{"compound": "Nd2CuO4-type La2PdO4", "method": "vdW-DF-cx", "average volume per atom [A^3/atom]": 14.5, "measured": "volume 14.82 Å³/atom (diffraction)"}
{"compound": "PdPbBi", "space_group": "I4mm", "system": "+1.5% biaxial strain in the (001) plane", "method": "LDA (VWN)", "remark": "doubtful: it includes the strain energy of another functional's geometry", "elastic strain energy [meV atom⁻¹]": 10.55}
{"compound": "ordered W0.5Mo0.5S2", "space_group": "R3m", "method": "GFN1-xTB (tight binding)", "remark": "doubtful: it relaxed to a cell whose proportions differ from the given one's by over 8%", "average volume per atom [A^3/atom]": 17.2}
{"compound": "ordered Si0.25Ge0.75", "space_group": "P3m1", "method": "DFT-PBEsol", "ρ [g/cm³]": 4.644, "average nearest-neighbor distance ⟨d_NN⟩ [Å]": 2.418, "lattice constant a [Å]": 3.955, "unit-cell edge length c [Å]": 12.99, "average nearest-neighbor distance at the 4-coordinate Si site [Å]": 2.412}
{"compound": "ordered Hg0.25Zn0.75Te", "space_group": "P3m1", "system": "+3% biaxial strain in the (11-20) plane", "method": "DFT-PBEsol", "elastic strain energy [meV atom⁻¹]": 13.10, "mean in-plane stress (negative in compression) [GPa]": 2.478}
{"compound": "WSSe", "system": "two-dimensional crystal, +3.2% biaxial strain in its plane", "method": "PBEsol+SOC", "elastic strain energy [meV atom⁻¹]": 29.16, "avg. in-plane σ_2D (tension > 0) [N/m]": 4.681}
{"compound": "Cd6Se5Te", "space_group": "R3", "system": "+3% uniaxial strain along [0001]", "method": "DFT-PBEsol", "conduction-band effective mass [m₀]": 0.05}
{"compound": "SnSe", "system": "two-dimensional crystal, +2% biaxial strain in its plane", "method": "revPBE", "CBM depth below vacuum [eV]": 3.36}
{"compound": "hexagonal CsMgCl3", "system": "-0.5% biaxial strain in the (0001) plane", "method": "PBE0@PBE", "computed energy band gap [eV]": 7.24, "measured": "unstrained CsMgCl3 (P63/mmc): band gap 8.5 eV"}
{"compound": "SrTiO3", "space_group": "P4mm", "method": "DFT-HSE06", "computed energy band gap [eV]": 3.28, "measured": "SrTiO3 (Pm-3m): band gap 3.2 eV (bulk)"}
{"compound": "γ-TiCu", "space_group": "P4/nmm", "system": "-1.6% uniaxial strain along [100]", "method": "DFT-PBE", "unit-cell edge length c [Å]": 5.963, "ρ [g/cm³]": 6.415, "average nearest-neighbor distance ⟨d_NN⟩ [Å]": 2.603, "shortest Ti–X distance (X in the first shell) [Å]": 2.643, "longest Ti–neighbour distance in the first coordination sphere [Å]": 3.182, "average strain perpendicular to the loading direction [%]": 0.599, "measured": "unstrained TiCu (B11, P4/nmm): a = 3.12, c = 5.92 Å; unstrained TiCu (amorphous): density 6.25 g/cm³"}
{"compound": "SnSi7C8", "space_group": "R3m", "system": "+1% uniaxial strain along [11-20]", "method": "GFN1-xTB (tight binding)", "remark": "doubtful", "conduction-band effective mass [m₀]": 0.71}
{"compound": "PbSi2N4", "space_group": "Pm", "system": "at 10 GPa", "method": "DFT-PBEsol", "average volume per atom [A^3/atom]": 11.4}
{"compound": "ordered Mo0.5W0.5O3", "space_group": "P4mm", "system": "+1.5% biaxial strain in the (001) plane", "method": "HSE06@PBE", "computed energy band gap [eV]": 1.77}
{"compound": "TlGaSSe", "space_group": "P3m1", "system": "+2.25% biaxial strain in the (0001) plane", "method": "PET-OMAD-S+D3(BJ) (machine-learned potential)", "elastic strain energy [meV atom⁻¹]": 6.534, "mean in-plane stress (negative in compression) [GPa]": 1.880}
{"compound": "Cd5HgTe6", "space_group": "C2/m", "method": "PW91", "remark": "doubtful: it includes the strain energy of another functional's geometry", "ΔH_f [eV per atom]": -0.25}
{"compound": "KFeHf2O6", "space_group": "Amm2", "method": "DFT-r2SCAN", "remark": "not the ground state", "ΔH_f [eV per atom]": -2.73}
{"compound": "Al3PAsSb", "space_group": "P3m1", "system": "-3% biaxial strain in the (0001) plane", "method": "PET-MAD-S 1.6 (machine-learned potential)", "elastic strain energy [meV atom⁻¹]": 19.63, "mean in-plane stress (negative in compression) [GPa]": -4.530}
{"compound": "TaWRe", "space_group": "Amm2", "method": "MACE-MPA-0 (machine-learned potential)", "shear modulus (VRH average) [GPa]": 135.1, "E_VRH [GPa]": 359.0, "isotropic Poisson ratio (VRH)": 0.328, "longitudinal sound speed in the polycrystalline material [km s⁻¹]": 5.315, "transverse sound velocity v_t of the polycrystalline aggregate [km s⁻¹]": 2.687, "elastic-constant Debye temperature T_D [K]": 353.7}
{"compound": "TiSiS2", "space_group": "Pmm2", "system": "+0.5% uniaxial strain along [100]", "method": "DFT (LDA)", "density of states at the Fermi energy [states/eV per atom]": 0.189, "Fermi velocity averaged over the Fermi surface [10⁵ m/s]": 4.352, "stress along the uniaxial loading direction (positive for tension) [GPa]": 0.672}
{"compound": "spinel CoCr2O4", "space_group": "Fd-3m", "method": "DFT-PBEsol", "lattice constant a [Å]": 8.287, "ρ [g/cm³]": 5.297, "average nearest-neighbor distance ⟨d_NN⟩ [Å]": 1.961, "measured": "a = 8.319 Å (spinel), density 5.14 g/cm³ (298 K)"}
{"compound": "Co3Ni4Cu3", "space_group": "P3m1", "system": "-2% biaxial strain in the (0001) plane", "method": "MACE-MPA-0 (machine-learned potential)", "average volume per atom [A^3/atom]": 10.9}
{"compound": "YW6P4Cl4", "space_group": "P-1", "method": "DFT-PBE", "electronic density of states near the Fermi level (within about 0.4 eV) [states/eV per atom]": 0.257}
{"compound": "HfVSe4", "space_group": "Pc", "system": "+0.75% biaxial strain in the (001) plane", "method": "DFT-PBEsol", "electronic density of states near the Fermi level (within about 0.4 eV) [states/eV per atom]": 0.443, "spin polarisation of the electronic states near the Fermi level [%]": 70.29, "maximum local spin moment [Bohr magnetons]": 1.334, "elastic strain energy [meV atom⁻¹]": 0.965, "mean in-plane stress (negative in compression) [GPa]": 0.978}